First-principles data

Formula & Space group & System & Theory & Remark & Result & experimental value \\
\hline
ThCo2 & Fd-3m, No. 227 & - & PBEsol & - & Hill-averaged Poisson ratio 0.379; longitudinal acoustic velocity (polycrystalline average) 4.135 km s⁻¹; vt (polycrystal) 1.823 km s⁻¹; Debye characteristic temperature from elastic data 248.5 K & - \\
In2VPO8 & Amm2, No. 38 & - & PBEsol & - & computed Eg^dir 2.961 eV & - \\
CaMg2Bi2 & P-3m1, No. 164 & (0001)-plane biaxial strain: +0.5% & PBE+D3(BJ) & - & mean atomic volume 29.7 Å³ per atom & unstrained CaMg2Bi2 (P-3m1): volume = 29.76 Å³/atom (diffraction) \\
chalcopyrite ZnSiAs2 & I-42d & - & PBEsol & - & unit-cell edge length a 5.590 Å; unit-cell parameter c 10.92 Å; ρ 4.737 g cm⁻³; mean nearest-neighbor separation 2.385 Å; distance from silicon to the closest atom in its first coordination shell 2.368 Å; largest Si–ligand distance in the first coordination shell 2.368 Å & a = 5.61, c = 10.88 Å (chalcopyrite, 298 K), density = 4.715 g/cm³ (chalcopyrite, X-ray) \\
β-quartz SiO2 & - & (10-10)-plane biaxial strain: -3% & non-SCC DFTB (tight binding) & - & strain-induced change in total energy 15.99 meV atom⁻¹; mean biaxial stress (tension positive) -6.574 GPa & - \\
LaRe3Si2 & P6/mmm, No. 191 & under biaxial strain of +3% in the (0001) plane, other dimensions fixed & PBEsol & doubtful & strain-induced change in total energy 40.83 meV atom⁻¹ & - \\
W3Mo3B2P2 & Amm2 & -1% biaxial strain in the (001) plane & PBEsol & - & computed band gap 0.00 eV & - \\
defect stannite ZnIn2Se4 & I-42m & - & r2SCAN & - & relative energy E_rel (reference: Aem2 structure) -10.3 meV atom⁻¹ & - \\
In3GaAl2Sb6 & P3m1, No. 156 & - & PBEsol & - & mean atomic volume 31.6 Å³ per atom & - \\
Cu2InAlO4 & P-6m2 & - & PBE+D3 & - & computed Eg^dir 1.030 eV & - \\
LuAgZnP2 & P3m1, No. 156 & - & SevenNet-0+D3(BJ) (machine-learned potential) & - & mean atomic volume 18.3 Å³ per atom & - \\
ZnCd3S4 & P-43m, No. 215 & - & PBE & - & mean atomic volume 24.3 Å³ per atom & - \\
CuGaAsBr & I2_12_12_1, No. 24 & -2.25% uniaxial strain parallel to [100] & PBE & - & strain-induced change in total energy 1.345 meV atom⁻¹; uniaxial tensile stress (negative in compression) -0.739 GPa & - \\
HfZrO4 & R-3m, No. 166 & at p = 4 GPa & PBEsol & - & mean atomic volume 10.6 Å³ per atom & - \\
paratellurite (TeO2) & - & under biaxial strain of +1.6% in the (001) plane, other dimensions fixed & PBE & without LO-TO splitting & ω_max(Γ) 728 cm⁻¹ & unstrained TeO2 (P43212): highest zone-centre phonon = 786 cm⁻¹ (single crystal, 85 K, Raman scattering) \\
GeSiO4 & P2_1, No. 4 & (001)-plane biaxial strain: +1% & LDA & - & hole effective mass (harmonic mean over directions) 2.507 m_0; strain-induced change in total energy 0.064 meV atom⁻¹; mean biaxial stress (tension positive) 0.462 GPa & - \\
NaNdS2 & R-3m, No. 166 & - & PBE & - & total magnetic moment per atom 0.75 μ_B/atom & - \\
LuAl3O6 & R3 & - & PBEsol+D3(BJ) & - & frequency of the lowest Γ-point optical mode (negative values denote imaginary frequencies) 148.9 cm⁻¹ & - \\
B2 CoFe & Pm-3m, No. 221 & - & PBE & - & mean atomic volume 11.5 Å³ per atom & volume = 11.66 Å³/atom (diffraction) \\
Sn4GeSi3 & Pmm2 & -2.4% biaxial strain in the (010) plane & rSCAN & - & mean atomic volume 26.7 Å³ per atom & - \\
HfSnS2Se2 & Pm & +2% uniaxial strain along [001], other dimensions held & PBE+D3(BJ) & - & strain-induced change in total energy 2.836 meV atom⁻¹; uniaxial tensile stress (negative in compression) 1.921 GPa & - \\
VNbO4 & Cmmm & -3% uniaxial strain along [100] & PBEsol & - & largest Nb–ligand distance in the first coordination shell 2.011 Å; mean ε_trans 0.768 % & - \\
VCrN2 & P6_3/mmc, No. 194 & - & r2SCAN & doubtful: it includes the strain energy of another functional's geometry & E_f -0.94 eV per atom & - \\
BaNi4In12 & Im-3 & - & PBE & - & E_f -0.08 eV per atom & - \\
ZnSiN2 & P3m1, No. 156 & - & LDA & - & computed band gap 1.09 eV & - \\
Ta3W3C5 & Cm, No. 8 & - & MACE-MPA-0 (machine-learned potential) & - & E_f -0.33 eV per atom & - \\
Na4CuPdF8 & P-1, No. 2 & (100)-plane biaxial strain: -1.6% & PBEsol & - & largest single-site spin moment (m_max) 0.694 μB; strain-induced change in total energy 1.302 meV atom⁻¹; mean biaxial stress (tension positive) -1.009 GPa & - \\
Pb2FeTaO6 & Fm-3m, No. 225 & +2% uniaxial strain parallel to [111] & PBEsol & not the ground state; doubtful: the cells may be in different spin or electronic states, so their differences needn't come from the stated change & strain-induced change in total energy -4.931 meV atom⁻¹ & - \\
Zn4S3O & P3m1, No. 156 & - & MACE-MPA-0 (machine-learned potential) & - & mean atomic volume 18.2 Å³ per atom & - \\
Ca4PSbO & Amm2, No. 38 & Amm2 ordering, 67% unlike pairs & MACE-MPA-0 (machine-learned potential) & - & E_f -1.68 eV per atom & - \\
cubic InP & F-43m, No. 216 & - & r2SCAN & - & m.p. 1341 K & melting point = 1055 °C (zincblende) \\
CaMgHf2P4 & P4/mmm, No. 123 & strained +6.75% in shear between [110] and [001] & r2SCAN & - & mean nearest-neighbor separation 2.668 Å; distance from magnesium to the closest atom in its first coordination shell 2.668 Å; largest Mg–ligand distance in the first coordination shell 2.692 Å & - \\